DFT results

Ga2Al2AsSb3 (P3m1), +1% (11-20) biaxial strain / LDA / density of states within about 0.2 eV of the Fermi energy 0.030 states/eV per atom / total energy per atom referenced to zero strain 2.029 meV/atom / mean in-plane normal stress in the tension-positive convention 1.210 GPa
AgSnF6 (P-1) / OFR2 / density of states within about 0.2 eV of the Fermi energy 0.619 states/eV per atom
MgScRh4 (F-43m), cell parameters taken from MgLaRh4 / HSE12+SOC / density of states within about 0.2 eV of the Fermi energy 0.601 states/eV per atom
ScNiGa5 (P4/mmm) / r2SCAN / density of states within about 0.2 eV of the Fermi energy 0.334 states/eV per atom
HgPb3S3Se (Pmmm) / HSE06 / density of states within about 0.2 eV of the Fermi energy 0.029 states/eV per atom
Eu2Au4ZnGaIn2 (C222) / r2SCAN / density of states within about 0.2 eV of the Fermi energy 0.844 states/eV per atom / spin polarisation in the vicinity of the Fermi level 47.05 % / shear modulus (VRH average) 11.98 GPa / Hill Young's modulus EH 34.13 GPa / max. atomic spin moment ms 6.871 μ_B / Poisson's ratio (Voigt–Reuss–Hill average) 0.424
ZrN (R3m) / r2SCAN / density of states within about 0.2 eV of the Fermi energy 0.103 states/eV per atom / free-carrier plasma energy averaged over all directions 1.574 eV / ħω_p,ab 1.668 eV / ωp ∥ c 1.367 eV / product of resistivity and electron mean free path, averaged over directions 69.37 10⁻¹⁶ Ω m² / in-plane ρλ product 58.93 10⁻¹⁶ Ω m² [measured: ZrN (Fm-3m): plasma energy 7.35 eV (film, 295 K, Drude-Lorentz fit to published optical spectra), plasma energy 8.07 eV (film, 295 K, Drude-Lorentz fit to published optical spectra), plasma energy 8.08 eV (film, Drude-Lorentz fit to a published dielectric function)]
LaPdMnGe2 (I-4m2), at 5 GPa / HSE06 / density of states within about 0.2 eV of the Fermi energy 0.231 states/eV per atom / spin polarisation in the vicinity of the Fermi level 15.86 % / max. atomic spin moment ms 4.228 μ_B
Bi4Se2S (R-3m), at 3 GPa / r2SCAN+rVV10 / density of states within about 0.2 eV of the Fermi energy 0.079 states/eV per atom
Ti2ZnSb3 (P-4m2) / LDA (VWN) / density of states within about 0.2 eV of the Fermi energy 0.654 states/eV per atom
ZrZnCu (P-6m2) / HSE06 / density of states within about 0.2 eV of the Fermi energy 0.524 states/eV per atom / mean magnitude of the group velocity on the Fermi surface 4.622 10⁵ m/s
AgCuAl6 (P4/mmm) / HISS+SOC / density of states within about 0.2 eV of the Fermi energy 0.296 states/eV per atom
ScNb2Ru3 (P4/mmm), cell parameters taken from YNb2Ru3 / PBEsol / density of states within about 0.2 eV of the Fermi energy 0.840 states/eV per atom / free-carrier plasma energy averaged over all directions 4.196 eV / ħω_p,ab 4.160 eV / ωp ∥ c 4.267 eV / product of resistivity and electron mean free path, averaged over directions 10.97 10⁻¹⁶ Ω m² / in-plane ρλ product 12.00 10⁻¹⁶ Ω m²
Ag5AuIn2 (I4/mmm) / optB88-vdW / density of states within about 0.2 eV of the Fermi energy 0.324 states/eV per atom
full-Heusler CrCo2Al, -1% (001) biaxial strain / PBEsol / density of states within about 0.2 eV of the Fermi energy 0.988 states/eV per atom / mean magnitude of the group velocity on the Fermi surface 1.243 10⁵ m/s / spin polarisation in the vicinity of the Fermi level 99.50 % / max. atomic spin moment ms 1.460 μ_B / total energy per atom referenced to zero strain 1.664 meV/atom / mean in-plane normal stress in the tension-positive convention -2.394 GPa
LaTi2Ga2 (I4/mmm), on the lattice of LaSc2Ga2 / PBEsol / density of states within about 0.2 eV of the Fermi energy 1.091 states/eV per atom / spin polarisation in the vicinity of the Fermi level 12.94 % / max. atomic spin moment ms 0.714 μ_B / free-carrier plasma energy averaged over all directions 3.031 eV / ħω_p,ab 2.775 eV / ωp ∥ c 3.488 eV
TiRhCo2 (I4/mmm), at 4.5 GPa / LDA / density of states within about 0.2 eV of the Fermi energy 1.111 states/eV per atom / mean magnitude of the group velocity on the Fermi surface 2.412 10⁵ m/s
InAlS2 (I4/mcm) / PBEsol / density of states within about 0.2 eV of the Fermi energy 0.057 states/eV per atom / shear modulus (VRH average) 26.88 GPa / Hill Young's modulus EH 66.04 GPa / C11 74.49 GPa / C12 24.74 GPa / C13 11.62 GPa
ReNiB2 (Amm2) / LDA / density of states within about 0.2 eV of the Fermi energy 0.319 states/eV per atom / mean magnitude of the group velocity on the Fermi surface 3.813 10⁵ m/s
Ta2V2CN (P-3m1) / WC / density of states within about 0.2 eV of the Fermi energy 0.471 states/eV per atom
BaZnAg3 (I4mm) / HISS / density of states within about 0.2 eV of the Fermi energy 0.349 states/eV per atom
CSi3 (Pmmn) / r2SCAN / density of states within about 0.2 eV of the Fermi energy 0.051 states/eV per atom
Sr2PdAl2Ga (P-6m2) / PBEsol / density of states within about 0.2 eV of the Fermi energy 0.691 states/eV per atom
HfNbZnIn (P4mm) / LDA / density of states within about 0.2 eV of the Fermi energy 0.595 states/eV per atom / mean magnitude of the group velocity on the Fermi surface 3.888 10⁵ m/s
Pb2TiNbO6 (P4/mmm), +1% biaxial strain in the (001) plane / AM05 / density of states within about 0.2 eV of the Fermi energy 0.253 states/eV per atom
Mo2Cr3Fe (R-3m) / PBEsol / density of states within about 0.2 eV of the Fermi energy 1.459 states/eV per atom / shear modulus (VRH average) 92.83 GPa / Hill Young's modulus EH 251.3 GPa / C11 431.0 GPa / C12 219.3 GPa / C13 205.0 GPa
3R-NbS2, +1% (0001) biaxial strain, out-of-plane dimension fixed / rVV10 / density of states within about 0.2 eV of the Fermi energy 1.038 states/eV per atom / mean magnitude of the group velocity on the Fermi surface 1.975 10⁵ m/s / total energy per atom referenced to zero strain 2.973 meV/atom / mean in-plane normal stress in the tension-positive convention 2.212 GPa
GeSi8C (R3m), on the lattice of SnSi8C / PBEsol / density of states within about 0.2 eV of the Fermi energy 0.070 states/eV per atom
Ti3S2Se4 (P3m1) / MVS / density of states within about 0.2 eV of the Fermi energy 0.190 states/eV per atom
IrGa2 (Fm-3m) / optB88-vdW / density of states within about 0.2 eV of the Fermi energy 0.444 states/eV per atom / mean magnitude of the group velocity on the Fermi surface 8.531 10⁵ m/s / shear modulus (VRH average) 19.58 GPa / Hill Young's modulus EH 55.74 GPa / C11 145.6 GPa / C12 109.5 GPa
Ca2AuSb (P4/mmm) / r2SCAN / density of states within about 0.2 eV of the Fermi energy 0.272 states/eV per atom / mean magnitude of the group velocity on the Fermi surface 7.209 10⁵ m/s / free-carrier plasma energy averaged over all directions 4.018 eV / ħω_p,ab 2.210 eV / ωp ∥ c 6.217 eV / product of resistivity and electron mean free path, averaged over directions 24.11 10⁻¹⁶ Ω m²
CuAl5 (P2/m) / WC / density of states within about 0.2 eV of the Fermi energy 0.377 states/eV per atom